Simulation summary

Within MACE-MPA-0 (machine-learned potential), Pd2NiTi5Si8 in No. 6 is found to have a mean atomic volume of 14.5 Å³/atom.

Within PBE, Sn_In (4-fold site) in In2CS in No. 156 (with 25% tin and +1% equibiaxial strain parallel to (0001) in the ordered crystal's frame) is found to have a calculated HOMO-LUMO gap of 0.000 eV.

Within optB88-vdW, the ZnSb2(001) surface in No. 205 (film thickness 9.8 Å) (remark: doubtful: it includes the strain energy of another functional's geometry) is found to have a surface energy γ of 0.54 J/m^2.

Within PBE0@PBE, the (110) surface of zinc-blende ZnS in F-43m (11.4 Å film) is found to have an E_vac − E_VBM of 7.26 eV. Experimentally, it has an ionisation energy of 7.5 eV ((110) face, photoemission).